Computed values

formula  symmetry  case  functional  remark  result  observed
CsSbF6  R-3  -  HSE06  -  calculated direct band gap 7.92 eV  -
α-SnSe  Pnma  -  r2SCAN+rVV10  -  calculated VBM–CBM gap 0.21 eV  band gap 0.85 eV (300 K, infrared absorption edge)
nickel sulfide NiS2  P-3m1  -  r2SCAN  -  crystallographic density Dx 3.75 g cm⁻³; atomization energy per atom 3.84 eV atom⁻¹  NiS2 (vaesite, Pa-3): density 4.45 g/cm³ (calculated from X-ray cell)
WSe2, doped with 10^17.5 cm⁻³ P, grown at 1025 °C with anion share 0.5  -  -  VASP (PBEsol)  an upper limit  log₁₀(compensating charge density/cm⁻³) 12  -
lithium aluminum phosphide Li3AlP2  Cmce  -  HSE06  -  calculated direct band gap 2.18 eV  band gap 2.75 eV (orthorhombic, approximate value)
scandium tantalum carbide ScTaC2  R-3m  -  r2SCAN  -  net spin moment 0.00 μ_B/atom  -
Ni2IrZn2  C2/m  (100) surface  r2SCAN  -  CH4 adsorption energy ΔE_ads in the molecular state from r2SCAN -0.06 eV  -
lead cadmium fluoride PbCdF4  I4_1/amd  -  r2SCAN  -  V/N 15.0 Å^3/atom  -
potassium sodium magnesium hydride KNaMg2H6  R32  -  r2SCAN  -  formation energy -0.32 eV atom⁻¹  -
HfO2: monoclinic HfO2 with 1 Ti and 2 H added, and 1 Hf removed, structure 8ffe97  -  -  Ours   (PBEsol)  -  E_rel (start = 0) -1.89 eV  -
thallium copper sulfide TlCu3S2  P-3m1  -  r2SCAN+rVV10  -  V/N 22.0 Å^3/atom  -
SbOCl  P4/nmm  -  r2SCAN+rVV10  -  area-normalized exfoliation energy 22.3 meV Å⁻²  -